According to r2SCAN+rVV10, matlockite-type BiOBr has an elastic constant C11 of 126 GPa, an elastic constant C12 of 61.4 GPa, an elastic constant C13 of 24.8 GPa, an elastic constant C33 of 31.7 GPa, an elastic constant C44 of 21.5 GPa and an elastic constant C66 of 58.2 GPa.

At the r2SCAN+U level, CsNpBr6 (R-3m, no. 166) shows a ΔH_f of -1.5 eV per atom.

At the DFT (r2SCAN) level, La2GaSi (P21/m) shows a G of 39.5 GPa, a Young's modulus of elasticity of 97.1 GPa, a ν of 0.23, a density ρ of 5.76 g/cm³, a B of 60.0 GPa and a universal anisotropy of 0.34.

At the DFT (r2SCAN) level, Nb5B6 (Cmmm, no. 65) shows a density of states at the Fermi level of 0.27 per eV per atom.

At the r2SCAN+rVV10 level, C24H16CoN10Se2 (P-1) shows an average Bader volume per Co atom of 9.3 Å3, an average Bader volume per C atom of 10.4 Å3, an average Bader volume per N atom of 13.3 Å3, an average Bader volume per H atom of 6.4 Å3 and an average Bader volume per Se atom of 41.1 Å3.

At the r2SCAN+U level, Cu2SbF8 (C2/m, no. 12) shows a computed E_g of 0.0 eV.

According to DFT (r2SCAN), pyrite-type OsTe2 has an average volume per atom of 22 Å^3/atom. In the lab, it shows a volume of 21.81 Å³/atom (diffraction).

At the DFT (r2SCAN) level, Y2Ir12P7 (P-3, no. 147) shows an occupation n_4d per Y atom of 2.2, an E_F-referenced center of mass of the occupied Y 4d partial DOS of -3.90 eV, an occupation n_5d per Ir atom of 7.9, an E_F-referenced center of mass of the occupied Ir 5d partial DOS of -3.85 eV, an occupation n_3p per P atom of 3.4 and an E_F-referenced center of mass of the occupied P 3p partial DOS of -6.43 eV.

At the r2SCAN+rVV10 shifted to the HSE06 gap level, CaPmCuSe3 (P21/m, no. 11) shows a n at 589 nm along the indicatrix axis 33° from the crystallographic c axis of 2.80, a refractive index for 589 nm light polarised parallel to the b-axis of 2.89 and a RI at 589 nm (vibration direction 45° from a) of 2.92.

At the r2SCAN+rVV10 level, Cs2TeCl4F2 (I4/mmm) shows an average partial charge on cesium by Bader partitioning of 0.89 e, an average partial charge on tellurium by Bader partitioning of 2.14 e, an average partial charge on chlorine by Bader partitioning of -0.61 e and an average partial charge on fluorine by Bader partitioning of -0.75 e.

At the r2SCAN+U shifted to the HSE06 gap level, Co2AlO4 (Imma) shows a threshold energy for direct absorption of 1 per micrometer of 3.49 eV, a computed energy difference ΔE (absorption onset minus band gap) of 0.25 eV, a threshold energy for direct absorption of 10 per micrometer of 3.65 eV, a direct-transition absorption coefficient α(589 nm) of 0.00 per μm and an ideal solar conversion efficiency of a 0.5 micron thick PV cell without phonon-assisted absorption of 1.3 %.

According to DFT (r2SCAN), Zr6PdIn (I4/mmm, no. 139) has an average Bader volume per Zr atom of 20.8 Å3, an average Bader volume per Pd atom of 24.7 Å3 and an average Bader volume per In atom of 24.9 Å3.